compound  space group  case  method  remark  result  experiment
Al2CuMo  P4/mmm  -  OFR2  -  DOS within ~0.2 eV of EF 0.429 states/eV per atom; average band velocity magnitude at EF 4.394 10⁵ m/s; DOS spin polarization near EF 30.60 %; largest atomic spin magnetic moment 0.467 μB  -
ZrHfCa2P4  P2/m  -  HISS  -  DOS within ~0.2 eV of EF 0.040 states/eV per atom  -
FeB-type HfSi  -  under an applied pressure of 5 GPa  LDA  -  DOS within ~0.2 eV of EF 0.226 states/eV per atom  -
NbTiK2O6  Fm-3m  -  LDA  -  DOS within ~0.2 eV of EF 0.447 states/eV per atom  -
In2RhY  Cmcm  (100) biaxial strain, ε = -0.8%  r2SCAN+SOC  -  DOS within ~0.2 eV of EF 0.505 states/eV per atom; total energy per atom referenced to zero strain 0.947 meV per atom; mean biaxial stress (tension positive) -0.890 GPa  -
Bi2ZrCa  R-3m  uniaxial [1-100] strain of +2.4%, laterally clamped  r2SCAN+SOC  -  DOS within ~0.2 eV of EF 0.266 states/eV per atom; average band velocity magnitude at EF 5.019 10⁵ m/s  -
TiRuNiAl  F-43m  on the lattice of HfRuNiAl  PBEsol  -  DOS within ~0.2 eV of EF 0.799 states/eV per atom; average band velocity magnitude at EF 3.118 10⁵ m/s; largest atomic spin magnetic moment 0.000 μB  -
GaRhRuZr  F-43m  +3.38% [110]/[001] shear strain  PBEsol  -  DOS within ~0.2 eV of EF 0.099 states/eV per atom; total energy per atom referenced to zero strain 5.155 meV per atom; tangential stress 3.250 GPa  -
Ru3W  Cmmm  same cell size and shape as WMo3  LDA  -  DOS within ~0.2 eV of EF 1.839 states/eV per atom; average band velocity magnitude at EF 2.690 10⁵ m/s  -
ZnRu2W  Fm-3m  under an applied pressure of 2.5 GPa  HSE06  -  DOS within ~0.2 eV of EF 0.066 states/eV per atom  -
MnPd2In  Fm-3m  at 10 GPa  rMS-RPBEl  -  DOS within ~0.2 eV of EF 0.421 states/eV per atom; average band velocity magnitude at EF 7.973 10⁵ m/s; DOS spin polarization near EF -18.36 %; largest atomic spin magnetic moment 4.051 μB  MnPd2In (Fm-3m) at ambient pressure: ordered moment 4.3 μB (for Mn, by neutron diffraction)
HfTiZn2  P4mm  -  r2SCAN+SOC  -  DOS within ~0.2 eV of EF 0.746 states/eV per atom; average band velocity magnitude at EF 3.060 10⁵ m/s  -
Nb3W4  I4/mmm  -  PBEsol  -  DOS within ~0.2 eV of EF 0.483 states/eV per atom; modulus of rigidity (Hill average) 103.7 GPa; VRH Young's modulus 274.7 GPa; elastic modulus C11 440.9 GPa; elastic modulus C12 168.0 GPa; elastic modulus C13 172.3 GPa  -
InY3N  Pm-3m  (001) biaxial strain, ε = +1.5%  WC  -  DOS within ~0.2 eV of EF 0.411 states/eV per atom  -
CaIrMnSi2  I-4m2  -  PBEsol  -  DOS within ~0.2 eV of EF 0.482 states/eV per atom; DOS spin polarization near EF -34.46 %; modulus of rigidity (Hill average) 75.18 GPa; VRH Young's modulus 189.8 GPa; elastic modulus C11 223.0 GPa; elastic modulus C12 87.75 GPa  -
Ga2HgSc3  P4/mmm  -  r2SCAN+D3(BJ)  -  DOS within ~0.2 eV of EF 0.553 states/eV per atom  -
AlRu3Ti2  P4/mmm  (001) biaxial strain, ε = +1.2%  AM05  doubtful  DOS within ~0.2 eV of EF 0.458 states/eV per atom  -
CuAg2  I4/mcm  -  PBEsol  -  DOS within ~0.2 eV of EF 0.316 states/eV per atom  -
Zn2MgSr  R3m  -  r2SCAN  -  DOS within ~0.2 eV of EF 0.510 states/eV per atom; average band velocity magnitude at EF 6.251 10⁵ m/s; direction-averaged ωp 5.184 eV; basal-plane Drude plasma energy ħω_p 5.762 eV; (ρλ)_avg over directions 14.31 10⁻¹⁶ Ω m²; basal-plane ρλ 12.03 10⁻¹⁶ Ω m²  -
AuCaSi  P-6m2  -  HSEsol  doubtful: it relaxed to a cell whose proportions differ from the given one's by over 8%  DOS within ~0.2 eV of EF 0.268 states/eV per atom; average band velocity magnitude at EF 7.770 10⁵ m/s  -
TiNi2  Cmcm  -  r2SCAN  doubtful: the average over energy may be far from the value at the Fermi level itself, and can even change the other way  DOS within ~0.2 eV of EF 0.859 states/eV per atom  -
Ti3Ni2Zn3  P-62m  -  r2SCAN  -  DOS within ~0.2 eV of EF 0.738 states/eV per atom  -
NiAg2Sr2O2Se2  I4/mmm  -  PBEsol+SOC  -  DOS within ~0.2 eV of EF 0.489 states/eV per atom; largest atomic spin magnetic moment 0.536 μB; largest magnitude of the atomic orbital moment μL 0.097 μB  -
ZrHfCa2Sb4  P2/m  -  vdW-DF2  -  DOS within ~0.2 eV of EF 0.210 states/eV per atom  -